Computed values

According to r2SCAN meta-GGA, monoclinic Y2O3 (C2/m) has a lattice constant a of 13.95 Å, a lattice constant b of 3.490 Å, a lattice constant c of 8.614 Å, a density of 5.450 g/cm³, a mean distance to the nearest neighbour of 2.234 Å and a β of the conventional cell of 100.2 °. When Y2O3 (C2/m) is measured, a = 13.892, b = 3.494, c = 8.614 Å (synchrotron powder XRD, on the paper's own axes) and the density is 5.43 g/cm³ (monoclinic).
According to r2SCAN meta-GGA, Co substituting for Ni in Ca4NiO6 (R-3c) (1 in 4) has a lattice constant a of 9.094 Å, a lattice constant c of 11.07 Å, a mean distance from the doped site to its 6 nearest neighbours of 1.912 Å and a change in volume per atom of -0.039 %.
At the DFT (PBEsol) level, MnFePt2Ni2 (P1) shows a lattice constant a of 2.661 Å, a lattice constant b of 4.413 Å and a lattice constant c of 6.344 Å.
According to r2SCAN+D3(BJ), HfSnSe4 (P-1) has a lattice constant a of 3.775 Å, a lattice constant b of 6.632 Å, a lattice constant c of 6.648 Å, a density of 6.455 g/cm³, a mean distance to the nearest neighbour of 2.679 Å and a mean distance from Hf to its 6 nearest neighbours of 2.683 Å.
At the HSE06+D3 level, GeRhTe3 (R-3) shows a lattice constant a of 6.752 Å, a lattice constant c of 20.45 Å, a density of 6.892 g/cm³, a mean distance to the nearest neighbour of 2.566 Å and a mean spacing of the layers of 6.815 Å.
At the r2SCAN meta-GGA level, a rubidium atom occupying a potassium lattice site in K2AuBr4 (P4/mmm) (site fraction 1/8) shows a lattice constant a of 7.522 Å, a lattice constant c of 4.302 Å, a mean distance from the doped site to its 8 nearest neighbours of 3.485 Å and a change in volume per atom of 1.319 %.
At the r2SCAN meta-GGA level, an arsenic atom occupying a phosphorus lattice site (next to 3 Ir and 6 Mg) in MgIrP (P-62m) (5.56% As-doped) shows a lattice constant a of 6.369 Å, a lattice constant c of 3.767 Å, a mean distance from the doped site to its 9 nearest neighbours of 2.660 Å and a change in volume per atom of 0.896 %.
According to r2SCAN meta-GGA, Mg3CdS4 (P-43m) has a lattice constant a of 5.714 Å.
At the r2SCAN meta-GGA level, a vanadium atom occupying a sulfur lattice site in BaMgS2O8 (R-3) (16.7% V-doped) shows a lattice constant a of 4.958 Å, a lattice constant c of 21.96 Å, a mean distance from the doped site to its 4 nearest neighbours of 1.709 Å and a change in volume per atom of 1.918 %.
According to r2SCAN+rVV10, a boron atom occupying a germanium lattice site in GeAs2Te4 (R-3m) (site fraction 1/4) has a lattice constant a of 4.119 Å, a lattice constant c of 39.70 Å, a mean distance from the doped site to its 6 nearest neighbours of 2.817 Å and a change in volume per atom of 0.277 %.
According to r2SCAN meta-GGA, an antimony atom occupying a polonium lattice site in La2PoH4 (R-3m) (site fraction 1/4) has a lattice constant a of 4.111 Å, a lattice constant c of 24.62 Å, a mean distance from the doped site to its 14 nearest neighbours of 3.420 Å and a change in volume per atom of -0.620 %.
According to r2SCAN meta-GGA, a calcium atom occupying a strontium lattice site (14-fold site) in Sr3CuSn3 (P-1) (site fraction 1/12) has a lattice constant a of 4.850 Å, a lattice constant b of 6.341 Å, a lattice constant c of 15.03 Å, a mean distance from the doped site to its 14 nearest neighbours of 3.721 Å and a change in volume per atom of -1.017 %.
At the r2SCAN meta-GGA level, Ba4IrS6 (R-3c) shows a lattice constant a of 11.83 Å, a lattice constant c of 14.79 Å, a density of 5.187 g/cm³, a mean distance to the nearest neighbour of 2.699 Å and a mean distance from Ba to its 6 nearest neighbours of 3.171 Å.
At the r2SCAN meta-GGA level, Pt substituting for Si in YSi2 (P6/mmm) (1 in 16) shows a lattice constant a of 4.067 Å, a lattice constant c of 3.995 Å and a mean distance from the doped site to its 3 nearest neighbours of 2.344 Å.
At the r2SCAN meta-GGA level, a niobium atom occupying an indium lattice site in cadmium indium oxide (CdIn2O4) (I41/amd) (site fraction 1/8) shows a lattice constant a of 6.546 Å, a lattice constant c of 9.161 Å, a mean distance from the doped site to its 6 nearest neighbours of 2.086 Å and a change in volume per atom of 0.812 %.
According to r2SCAN meta-GGA, a scandium atom occupying an yttrium lattice site (next to 6 N and 2 O) in YTaN2O (Pmc21) (site fraction 1/8) has a lattice constant a of 7.831 Å, a lattice constant b of 5.475 Å, a lattice constant c of 5.682 Å, a mean distance from the doped site to its 8 nearest neighbours of 2.479 Å and a change in volume per atom of -1.096 %.
According to r2SCAN meta-GGA, Y2IrNi3As4 (P-4m2) has a lattice constant a of 4.174 Å and a lattice constant c of 9.398 Å.
According to HSE06 hybrid DFT, MnBiSe2Br (Pnma) (remark: not the ground state) has a lattice constant a of 10.08 Å, a lattice constant b of 4.044 Å, a lattice constant c of 13.10 Å, a density of 6.241 g/cm³, a mean distance to the nearest neighbour of 2.687 Å and a shortest distance between two atoms of 2.682 Å. When MnBiSe2Br (Pnma) is measured, a = 9.995, b = 4.027, c = 12.928 Å (on the paper's own axes).
At the r2SCAN+D3(BJ) level, a phosphorus atom occupying a tellurium lattice site in Nb3Te2 (I4/mmm) (site fraction 1/10) shows a lattice constant a of 3.476 Å, a lattice constant c of 18.05 Å, a mean distance from the doped site to its 5 nearest neighbours of 2.576 Å and a change in volume per atom of -1.854 %.
According to r2SCAN meta-GGA, Ag13In3 (Amm2) has a lattice constant a of 8.373 Å, a lattice constant b of 8.179 Å and a lattice constant c of 8.483 Å.
According to HSE06 hybrid DFT, MgCd3SeTe3 (P3m1) has a lattice constant a of 4.551 Å, a lattice constant c of 14.86 Å, a density of 5.128 g/cm³, a mean distance to the nearest neighbour of 2.759 Å and a shortest distance between two atoms of 2.664 Å.
At the r2SCAN meta-GGA level, a molybdenum atom occupying a hafnium lattice site (site 1 of 3) in Hf3Ti3VN7 (R3m) (16.7% Mo-doped) shows a lattice constant a of 3.071 Å, a lattice constant c of 52.37 Å, a mean distance from the doped site to its 6 nearest neighbours of 2.187 Å and a change in volume per atom of -1.126 %.
At the r2SCAN meta-GGA level, Si substituting for As in chalcopyrite ZnSnAs2 (I-42d) (1 in 16) shows a lattice constant a of 5.844 Å, a lattice constant c of 11.80 Å, a mean distance from the doped site to its 4 nearest neighbours of 2.486 Å and a change in volume per atom of -0.388 %.
At the r2SCAN+D3(BJ) level, InSb4Te7 (P-3m1) shows a lattice constant a of 4.287 Å and a lattice constant c of 24.07 Å.